| formula | symmetry | case | theory | remark | ω_max(Γ) [cm⁻¹] | lab value |
|---|---|---|---|---|---|---|
| orthorhombic GeMoSi | #65 | - | DFT (PBEsol) | without LO-TO splitting | 388 | - |
| cubic AlCuRhTi | #216 | - | MACE-MPA-0 (machine-learned potential) | without LO-TO splitting | 283 | - |
| 1T-S2V | - | +2.25% shear deformation between [11-20] and [0001] | HSE06+D3(BJ) | without LO-TO splitting | 443 | unstrained S2V (P-3m1): highest zone-centre phonon = 390 cm⁻¹ (powder, 5 K, far-infrared absorption in a CsI pellet) |
| chalcopyrite CuGaS2 | - | (001) biaxial strain, ε_∥ = +1.5%, ε_⊥ = 0 | r2SCAN meta-GGA | without LO-TO splitting | 345 | unstrained CuGaS2 (chalcopyrite, I-42d): highest zone-centre phonon = 372 cm⁻¹ (Raman spectroscopy) |
| rhombohedral MgSSeZn | #160 | +1.5% equibiaxial strain in (10-10) | DFT (PBEsol) | without LO-TO splitting | 371 | - |
| trigonal Mo3S5Se3Ti | #156 | - | r2SCAN+rVV10 | without LO-TO splitting | 412 | - |
| Sc2InYN4 | Cmmm | - | PET-OMAD-S+D3(BJ) (machine-learned potential) | without LO-TO splitting | 643 | - |
| tetragonal Au2CaP4 | #139 | - | DFT (PBEsol) | without LO-TO splitting | 445 | - |
| tetragonal InPt6Sc | #123 | - | DFT (PBEsol) | without LO-TO splitting | 259 | - |
| rhombohedral C6Sr | #166 | - | DFT-LDA | without LO-TO splitting | 1502 | C6Sr (P63/mmc): highest zone-centre phonon = 1501 cm⁻¹ (polycrystal, Raman) |
| SrAlSn | P-6m2 | - | PET-OMat-S (machine-learned potential) | without LO-TO splitting | 323 | - |
| monoclinic ordered ZnS0.6Te0.4 | #5 | ε_[010] = +1.5%, uniaxial | Stillinger-Weber (force field) | without LO-TO splitting | 438 | - |
| tetragonal F5PdRb2 | #123 | 5 GPa | HSE06 hybrid DFT | without LO-TO splitting | 566 | - |
| tetragonal Ag2Cu3Ta | #99 | 16 GPa | EAM (force field) | doubtful: it relaxed to a cell whose proportions differ from the given one's by over 8%; without LO-TO splitting | 273 | - |
| tetragonal SnVZr | #139 | - | PET-MAD-S 1.6 (machine-learned potential) | without LO-TO splitting | 267 | - |
| LiBiS2 | R-3m | +0.75% biaxial strain in the (0001) plane | DFT (PBEsol) | without LO-TO splitting | 265 | - |
| orthorhombic ordered CaGa0.5Al0.5 | #63 | - | PET-OMAD-S (machine-learned potential) | without LO-TO splitting | 317 | - |
| CaY3Pt4Mg2 | C2 | - | r2SCAN meta-GGA | without LO-TO splitting | 314 | - |
| cubic AlPdSn | #216 | - | DFT (PBEsol) | without LO-TO splitting | 213 | - |
| tetragonal AlFe6Ge | #123 | - | HSE06 hybrid DFT | without LO-TO splitting | 348 | - |
| SnGeSiO6 | P312 | -4.5% biaxial strain in the (0001) plane | DFT (PBEsol) | without LO-TO splitting | 812 | - |
| orthorhombic CuIn2LaSi | #44 | - | r2SCAN meta-GGA | without LO-TO splitting | 316 | - |
| triclinic AsSSe2Zn | #2 | fixed ZnPSe2S cell | rVV10 | without LO-TO splitting | 380 | - |
| monoclinic Cd2PbRb2Te4 | #12 | - | r2SCAN meta-GGA | without LO-TO splitting | 161 | - |
| rhombohedral As2Ga2STe5 | #160 | - | r2SCAN+rVV10 | without LO-TO splitting | 255 | - |
| orthorhombic Al2AsO8Ta | #65 | - | DFT (PBEsol) | without LO-TO splitting | 882 | - |
| tetragonal Hg2Mg2Se3Te | #115 | +0.8% equibiaxial strain in (100) | r2SCAN meta-GGA | without LO-TO splitting | 292 | - |
| GaBiO4 | Cmmm | +2.25% shear strain between [100] and [001] | DFT-LDA | without LO-TO splitting | 683 | - |
| tetragonal RuS2 | #136 | - | GAM | without LO-TO splitting | 416 | - |
| cubic FeGaGe | #216 | - | r2SCAN meta-GGA | without LO-TO splitting | 216 | - |
| tetragonal ScSnTe | #129 | -1% equibiaxial strain in (001) | DFT (PBEsol) | without LO-TO splitting | 201 | - |
| tetragonal AuLaOSe | #129 | - | SevenNet-l3i5 (machine-learned potential) | without LO-TO splitting | 402 | - |